First-principles data

Crystal; Space group; Case; Method; Remark; V/N [Å³ per atom]; lab value
ZrPt2SSe5; P3m1; -; r²SCAN+D3(BJ); -; 22.1; -
W2Co; Cmmm; -; DFT (PBEsol); -; 13.8; -
In4Al2NSb2As3; Pm; -; DFT (PBEsol); -; 25.8; -
Cd4SSeTe2; R3m; (0001) plane strained biaxially by +1%; HSE06 hybrid DFT; -; 31.5; -
Ga2SbBi; I-42d; -; PET-OMat-S (machine-learned potential); -; 31.8; -
YSbO2S; P3m1; -; r2SCAN meta-GGA; -; 16.9; -
TiSe2; P2_1/c; -; SevenNet-0+D3(BJ) (machine-learned potential); doubtful: it relaxed to a cell whose proportions differ from the given one's by over 8%; 19.6; TiSe2 (P-3m1): volume 21.60 Å³/atom (diffraction)
CaMgAu2; P4/mmm; -; OFR2; -; 20.0; -
TiPdGe; P-62m; -; MACE-MPA-0 (machine-learned potential); -; 15.8; volume 15.52 Å³/atom (293 K, diffraction)
Sr2NiCuSb2; P-6m2; (0001) plane strained biaxially by +2.4%; DFT (PBEsol); -; 25.6; -
RbClF; I4/mmm; -; DFT (PBEsol); -; 24.3; -
HgCd4STe4; R3m; (0001) plane strained biaxially by +0.8%; DFT (PBEsol); -; 32.5; -